First-principles data

La₂Pd₃Al₄Ge [P-4m2, No. 115] by DFT-r2SCAN => atomic volume 19.9 Å^3/atom
NiAs₂O [P2₁/m, No. 11] by DFT-r2SCAN => atomic volume 18.6 Å^3/atom
Ti6Zn7 [R-3m] by DFT-r2SCAN => atomic volume 15.1 Å^3/atom
TlPbCuBr₄ [P2₁/m, No. 11] by r2SCAN+rVV10 => atomic volume 29.4 Å^3/atom
Y₂ScZn₂ [Immm, No. 71] by DFT-r2SCAN => atomic volume 24.2 Å^3/atom
Ca₂Pt₃Ga₄Sn [P-4m2, No. 115] by DFT-r2SCAN => atomic volume 19.6 Å^3/atom
tetragonal strontium carbide by DFT-r2SCAN => atomic volume 19.1 Å^3/atom [experiment: volume = 19.09 Å³/atom (diffraction)]
Mg₂MoRu [P4mm, No. 99] by DFT-r2SCAN => atomic volume 17.0 Å^3/atom